With HSE06, we obtain for CuZnGa2Si3BN8 (Pc, no. 7) an average volume per atom of 9.7 Å^3/atom.
Calculations on molybdic anhydride (R3c, no. 161) with r2SCAN+U yield an average volume per atom of 13.3 Å^3/atom. Experimentally, MoO3 (Pnma) has a volume of 12.69 Å³/atom (diffraction).